First-principles data

Task: estimate the PBEsol+U result for trigonal ZrHfGeO₆ (P3m1, no. 156) (remark: doubtful).
Answer: mean electron mass 1.05 m_e

Task: estimate the r2SCAN result for tetragonal Ga₃Ge₂ (P4/mbm, no. 127).
Answer: energy of formation 0.3 eV/atom

Q: What does PBE give for CuPF4 (Cmmm) (at 8 GPa)?
A: The volume is 12 Å³/atom.

Task: estimate the MACE-MPA-0 (machine-learned potential) result for MnFeCo2Ni4 (Pmm2) (-1% uniaxial strain along [100]).
Answer: energy relative to the unstrained cell 0.466 meV/atom and uniaxial stress, positive in tension -1.314 GPa

Task: estimate the revPBE+D3(BJ) result for rhombohedral CdCl₂ (R3̄m, no. 166) (under biaxial strain of +2% in the (0001) plane).
Answer: energy relative to the unstrained cell 3.781 meV/atom and mean in-plane stress, positive in tension 1.210 GPa

Task: estimate the PBE result for monoclinic ordered Sn₀.₂₅Si₀.₇₅ (C2, no. 5).
Answer: energy of formation 0.3 eV/atom

Task: estimate the PBEsol result for monoclinic Al₂GaLuO₆ (Cm, no. 8).
Answer: density 6.049 g/cm³, mean distance to the nearest neighbour 1.849 Å, lattice constant a 13.37 Å, lattice constant b 2.997 Å, lattice constant c 5.670 Å and β of the conventional cell 107.5 °

Task: estimate the revPBE result for trigonal AlCuNi₂ (P3m1, no. 156) (remark: doubtful: it includes the strain energy of another functional's geometry).
Answer: energy of formation -0.3 eV/atom
As measured, AlCuNi2 (alloy, Pm-3m) has a formation enthalpy of -155.6 kJ/mol (high-temperature direct reaction calorimetry).

Task: estimate the MACE-MPA-0 (machine-learned potential) result for orthorhombic Sn₂Cu₃Ni₃ (Pmm2, no. 25) (-1% uniaxial strain parallel to [001]).
Answer: volume 14 Å³/atom

Task: estimate the LDA result for MoReS2Se2 (P3m1).
Answer: density of states within about 0.2 eV of the Fermi level 0.446 states/eV per atom

Q: What does GFN1-xTB (tight binding) give for In4PAs3 (Cm)?
A: The volume is 28 Å³/atom.

Q: What does LDA give for trigonal Al₂AsBi (P3m1, no. 156) (remark: without LO-TO splitting)?
A: The top optical phonon is 358 cm-1.